Calculated properties

Q: What does DFT (r2SCAN) give for WIrO5 [No. 38] (under biaxial strain of +0.8% in the (001) plane)?
A: The longest O bond length in the first coordination shell is 2.087 angstrom and the relative change in the (001) interplanar spacing is -0.308 %.

Q: What does MACE-MPA-0 (machine-learned potential) give for YSc4InN6 [Amm2] (+1.2% biaxial strain in the (001) plane)?
A: The atomic volume is 14.4 Å³/atom.

Q: What does rev-vdW-DF2 give for PdHfSe4 [No. 10] (under biaxial strain of -1.5% in the (100) plane)?
A: The average DOS within approximately ±0.2 eV of the Fermi level is 0.301 states/eV per atom, the strain-induced change in total energy is 3.164 meV per atom and the avg. in-plane stress (+ = tension) is -1.333 GPa.

Q: What does DFT (PBE) give for Sn2HfSiO8 [No. 65] (biaxially strained by +3% in the (001) plane, cell otherwise fixed)?
A: The me* is 0.24 m_0.

Task: estimate the DFT (PBE) result for GaFe2Sb [No. 4] (under biaxial strain of -0.8% in the (001) plane).
Answer: net magnetization 0.64 μB/atom

Task: estimate the DFT (PBE) result for galena (PbS) [Fm-3m].
Answer: hole effective mass (harmonic mean over directions) 0.147 m_0
Measurements on PbS (Fm-3m) find a hole mass of 0.1 m_e (approximate).

Task: estimate the DFT (r2SCAN) result for TiAl2PbO6 [No. 123].
Answer: heat of formation -2.47 eV/atom

Task: estimate the DFT (r2SCAN) result for Zn5Mg2O7 [No. 160] (biaxially strained by +1% in the (10-10) plane, cell otherwise fixed).
Answer: strain-induced change in total energy 2.271 meV per atom and avg. in-plane stress (+ = tension) 3.158 GPa

Task: estimate the DFT (PBE) result for B2 NiAl [Pm-3m].
Answer: average DOS within approximately ±0.2 eV of the Fermi level 0.423 states/eV per atom, mean Fermi velocity ⟨vF⟩ 6.948 10⁵ m/s, G_VRH 72.20 GPa, VRH-averaged elastic modulus E 188.3 GPa, C11 206.0 GPa and C12 137.1 GPa
In the lab, NiAl (Pm-3m) shows a shear modulus of 76 GPa, a Young's modulus of 188 GPa (polycrystal, 298 K), a C11 of 212 GPa (B2, single crystal, 298 K) and a C12 of 135.4 GPa (single crystal).

Q: What does DFT (PBEsol) give for Al3GaO6 [No. 146]?
A: The heat of formation is -2.85 eV/atom.

Q: What does MACE-MPA-0 (machine-learned potential) give for ZnTe2O5 [Pbcn] (remark: without LO-TO splitting)?
A: The highest Γ-point phonon frequency is 751 cm-1.

Task: estimate the PET-OMAD-S (machine-learned potential) result for cubic NaTaO3 [Pm-3m].
Answer: atomic volume 12.3 Å³/atom
Experimentally, it has a volume of 12.15 Å³/atom (diffraction).

Q: What does DFT (PBEsol) give for Pd4YSrC4 [No. 22]?
A: The average DOS within approximately ±0.2 eV of the Fermi level is 0.453 states/eV per atom.

Task: estimate the DFT (PBEsol) result for NiPdSi2 [No. 31].
Answer: density 6.931 g/cm3, mean distance to the closest neighbouring atom 2.334 angstrom, lattice parameter a 3.387 angstrom, unit-cell edge length b 5.371 angstrom, lattice parameter c 5.828 angstrom and average distance from the Si site to its 8 nearest neighbors 2.493 angstrom

Task: estimate the MACE-MPA-0 (machine-learned potential) result for ScTaO4 [Pnc2] (+0.8% uniaxial strain along [001]).
Answer: atomic volume 12.0 Å³/atom

Task: estimate the DFT (PBEsol) result for AlPO4 [No. 82].
Answer: me* 0.56 m_0

Task: estimate the DFT (PBE) result for HfMgO3 [No. 160].
Answer: C44 -0.02 GPa

Task: estimate the SevenNet-l3i5 (machine-learned potential) result for Al2CTe [No. 160] (-3% axial strain along [1-100] at fixed cross-section).
Answer: strain-induced change in total energy 7.311 meV per atom and applied uniaxial stress (σ > 0 for tension) -4.216 GPa

Task: estimate the DFT (PBEsol) result for NbHf3N4 [No. 12] (under biaxial strain of -1.2% in the (010) plane).
Answer: lattice parameter a 10.32 angstrom, unit-cell edge length b 3.179 angstrom, lattice parameter c 5.450 angstrom, density 12.92 g/cm3, mean distance to the closest neighbouring atom 2.198 angstrom and shortest bond length from N to its first coordination sphere 2.176 angstrom

Task: estimate the Stillinger-Weber (force field) result for Cd4SSeTe2 [P3m1] (-1% uniaxial strain along [0001]).
Answer: strain-induced change in total energy 0.706 meV per atom and applied uniaxial stress (σ > 0 for tension) -0.757 GPa

Task: estimate the DFT (PBE) result for Ge-III (under uniaxial strain of -0.75% in the [110] direction).
Answer: average lateral strain 0.206 %

Task: estimate the DFT (PBEsol) result for Zr2PbMgS6 [No. 25] (under biaxial strain of +1% in the (100) plane) (remark: doubtful: the cells may differ in a second way, such as a distortion that only some of them made, so their differences needn't come from the stated change).
Answer: lattice parameter a 4.289 angstrom, density 3.674 g/cm3, mean distance to the closest neighbouring atom 2.432 angstrom, shortest bond length from Zr to its first coordination sphere 2.322 angstrom, longest Zr bond length in the first coordination shell 2.721 angstrom and relative change in the (100) interplanar spacing -0.857 %

Task: estimate the PBE+D3(BJ) result for wurtzite CdS [P63mc].
Answer: min. optical phonon freq. at Γ (imag. as negative) 31.55 cm-1

Q: What does DFT (PBEsol) give for cubic spinel In2CdO4?
A: The atomic volume is 13.9 Å³/atom.
In the lab, it shows a volume of 13.75 Å³/atom (diffraction).

Task: estimate the DFT (PBEsol) result for Hg3PO4Br [No. 198] (in the unit cell of Hg3PO4Cl).
Answer: mean distance to the closest neighbouring atom 1.926 angstrom and average distance from the Br site to its 3 nearest neighbors 2.837 angstrom

Task: estimate the optB88-vdW result for zircon-type HfSiO4.
Answer: atomic volume 10.8 Å³/atom
In the lab, it shows a volume of 10.73 Å³/atom (diffraction).

Q: What does rSCAN give for a sheet of TaInPBr (on the lattice of TaInPI) (remark: doubtful)?
A: The electron work function is 3.90 eV.

Q: What does r2SCAN+rVV10 give for ZrGeTe [No. 129] (under uniaxial strain of +1.2% in the [001] direction)?
A: The atomic volume is 21.7 Å³/atom.
Measurements on unstrained ZrGeTe (P4/nmm) find a volume of 21.42 Å³/atom (diffraction).

Q: What does PBE+D3(BJ) give for TiPtS2Se2 [Pm]?
A: The average distance from the Ti site to its 6 nearest neighbors is 2.494 angstrom.

Task: estimate the DFT (PBE) result for alpha-Sn [Fd-3m].
Answer: bulk modulus B 36 GPa
Experiment gives it a bulk modulus of 43 GPa (diamond cubic (alpha)).

Task: estimate the HSEsol result for AlVO3 [No. 161] (magnetic moments reversed on every other (10-10) plane).
Answer: maximum spin magnetic moment on a single atom 1.520 μ_B

Task: estimate the LAK result for BaCaRu2O6 [P4/mmm] (at 10 GPa).
Answer: net magnetization 0.42 μB/atom